formula  symmetry  experimental value  functional  remark  result
monoclinic Tc2Sr2Ge2N  No. 12  -  r2SCAN meta-GGA  -  Tc quadrupolar coupling magnitude 20.3 MHz; highest nuclear quadrupole resonance frequency of technetium 3.38 MHz; Vzz(Ge) 7.25 ×10²¹ V/m²; (Vxx − Vyy)/Vzz at the Ge site 0.09; Ge quadrupolar coupling magnitude 34.4 MHz; highest nuclear quadrupole resonance frequency of germanium 5.73 MHz
LaNiBN  P4/nmm  Debye temperature 412 K (polycrystal, calorimetric, heat capacity)  r2SCAN meta-GGA  metallic, and in good metals electrons carry most of the heat  κe at room temperature (Wiedemann–Franz, PBEsol) 32 W/(m·K); ratio of bulk modulus to shear modulus 2.59; compressional wave velocity 5.80 km/s; vt 2.93 km/s; average speed of sound 3.28 km/s; Debye temperature θD 416 K; amorphous limit of the lattice thermal conductivity 1.2 W/(m·K)
orthorhombic Mo2TaSi6  No. 21  -  r2SCAN meta-GGA  -  ρλ along the worst axis 55.7 ×10⁻¹⁶ Ω m²
tetragonal TaAcS4  No. 141  -  r²SCAN+rVV10  -  mean atomic volume 30 Å3/atom
monoclinic C12H14CoF2N2O8  No. 12  volume 9.67 Å³/atom (293 K, diffraction)  r²SCAN+rVV10  -  mean atomic volume 9 Å3/atom
Eu3MgTa2O9  P-3m1  -  r²SCAN shifted to the HSE06 gap  -  calculated absorption onset relative to the band gap 0.04 eV; threshold energy for direct absorption of 10 per micrometer 2.33 eV; absorption coefficient at 589 nm from direct transitions 2.1 per μm; limiting efficiency of a 0.5-micrometre-thick solar cell based on the direct absorption spectrum 21.2 %
trigonal La2CaN  No. 164  -  r²SCAN+rVV10  -  400–700 nm absorption cross section per volume of a sphere in water in the small-particle limit 41 μm²/μm³; 700–1350 nm absorption cross section per volume of a sphere in water in the small-particle limit 7.2 μm²/μm³
hexagonal Al3ZrHf5  No. 193  -  r2SCAN meta-GGA  -  ε2^inter(3 eV) 17; ε2^inter(5 eV) 8.4
monoclinic ZnAg3Ca2  No. 8  -  r2SCAN meta-GGA  -  number of electrons in occupied 4d states per Ag atom 9.9; band center ε_4d − EF of occupied Ag states -5.09 eV; number of electrons in occupied 3d states per Zn atom 10; band center ε_3d − EF of occupied Zn states -7.51 eV
monoclinic MoW4Ta  No. 11  -  r2SCAN meta-GGA  -  ΔEf -0.1 eV per atom
tetragonal Pd7MnP2  No. 139  -  r2SCAN meta-GGA  -  CIELAB lightness 79; CIELAB a* 1; CIELAB yellow-blue coordinate b* 3; chroma in the CIE L*a*b* colour space 4
CoRh2PtAl4  R-3m  -  r2SCAN meta-GGA  -  bulk modulus K 197 GPa
tetragonal InYb2Ge2  No. 127  -  r2SCAN meta-GGA  -  stiffness coefficient c11 99.0 GPa; stiffness coefficient c12 43.9 GPa; stiffness coefficient c13 42.3 GPa; stiffness coefficient c33 103 GPa; stiffness coefficient c44 56.1 GPa; stiffness coefficient c66 46.5 GPa
tetragonal BiCoMgLa2  No. 123  -  r²SCAN+rVV10  -  bulk modulus K 57 GPa
tetragonal Al3V4  No. 139  -  r2SCAN meta-GGA  -  Re εr at 633 nm wavelength 4.2; dielectric loss factor ε″ at 633 nm wavelength 21
trigonal Na2RuO6H6  No. 147  -  HSE06 hybrid DFT  -  calculated energy gap 2.3 eV